Simulation summary

tetragonal ordered Zr0.5Hf0.5O2 (P-4m2) by PBE -> lowest optical phonon at the zone centre (negative if imaginary) 62.76 cm⁻¹
monoclinic WC2SiO8 (Pm) by PET-OMat-S (machine-learned potential) -> lowest optical phonon at the zone centre (negative if imaginary) -638.7 cm⁻¹
Ge-IV, under 4 GPa pressure by GFN1-xTB (tight binding) -> lowest optical phonon at the zone centre (negative if imaginary) 69.21 cm⁻¹
GeO2 (I41/amd) by PBEsol -> lowest optical phonon at the zone centre (negative if imaginary) 191.4 cm⁻¹, mean electronic relative permittivity 4.037, long-wavelength refractive index (mean over directions) 2.009, birefringence (extraordinary less ordinary index) 0.012 [lab value: GeO2 (P42/mnm): electronic permittivity 4.4 (along c); GeO2 (crystalline, 4-coordinated Ge, P3121): refractive index 1.708 (at 589 nm, mean over crystal directions if anisotropic); GeO2 (hexagonal, P3121): size of the birefringence 0.04]
Mg3ZnO4 (Pm-3m) by PET-OMAD-S (machine-learned potential) -> lowest optical phonon at the zone centre (negative if imaginary) 191.2 cm⁻¹
monoclinic ordered Ta0.5Nb0.5P (Pc) by PBEsol -> lowest optical phonon at the zone centre (negative if imaginary) 136.6 cm⁻¹
ZrS2, atomically thin sheet, cell parameters taken from TaS2 by PBEsol -> lowest optical phonon at the zone centre (negative if imaginary) 143.5 cm⁻¹
hexagonal CoRh (P-6m2), +2.4% equibiaxial strain in (10-10) by PBEsol -> lowest optical phonon at the zone centre (negative if imaginary) 147.1 cm⁻¹
orthorhombic GeSi5 (Imm2), +1% uniaxial deformation along [001] by Tersoff (force field) -> lowest optical phonon at the zone centre (negative if imaginary) 169.6 cm⁻¹
damiaoite (In2Pt), +1% equibiaxial strain in (001) by r²SCAN -> lowest optical phonon at the zone centre (negative if imaginary) 131.1 cm⁻¹
hcp Ti, +1.5% uniaxial deformation along [0001] by PBE -> lowest optical phonon at the zone centre (negative if imaginary) 128.8 cm⁻¹
rhombohedral Pt3PdCo3 (R3) by PET-OMat-S (machine-learned potential) -> lowest optical phonon at the zone centre (negative if imaginary) 97.87 cm⁻¹